Computed values

With DFT-HSE06, we obtain for Mg<sub>4</sub>B<sub>6</sub>O<sub>13</sub> (space group I-43m, cubic) a mean atomic volume of 9 Å³/atom.

Calculations on Hf25Pd3Ge12 (space group P-31m) with DFT-r2SCAN yield a magnetic moment per atom of 0.0 μB/atom.

Calculations on Li2CdCl4 (space group Fd-3m) with r2SCAN+rVV10 yield a formation enthalpy of -1.8 eV atom⁻¹.

With r2SCAN+rVV10, we obtain for Hg4ZnTe5 (space group R3m) a compression modulus of 44 GPa.

Calculations on ordered W<sub>0.5</sub>Mo<sub>0.5</sub> (space group Cmme, orthorhombic) with DFT-PBEsol yield a formation enthalpy of 0.0 eV atom⁻¹.

With DFT-HSE06, we obtain for cubic SnSrO<sub>3</sub> (space group Pm-3m, cubic) a mean atomic volume of 13 Å³/atom. In the lab, SnSrO3 (Pnma) shows a volume of 13.07 Å³/atom (diffraction).

With DFT-r2SCAN, we obtain for ThBaAs<sub>2</sub> (space group P6<sub>3</sub>/mmc, hexagonal) a mass per unit volume of 6.76 g/cm^3, an energy relative to competing phases of 5 meV per atom and an E<sub>coh</sub> of 5.02 eV atom⁻¹.

Calculations on Li3LaAs2 (space group Pmn21) with DFT-HSE06 yield a calculated band gap of 1.5 eV.

Calculations on the (11-20) surface of WB2 (space group R-3m) with DFT-r2SCAN yield a work function Φ of 4.6 eV.

With DFT-r2SCAN, we obtain for a (1 0 0)-oriented FeCoN surface (space group P4mm, tetragonal) a surface energy σ of 1.7 J/m².

With DFT-r2SCAN, we obtain for Si<sub>3</sub>C<sub>3</sub>H<sub>4</sub> (space group C222<sub>1</sub>, orthorhombic) a formation enthalpy of -0.2 eV atom⁻¹.

Calculations on Sn3Ge19Si4 (space group P1) with DFT-HSE06 yield a calculated band gap of 1.1 eV.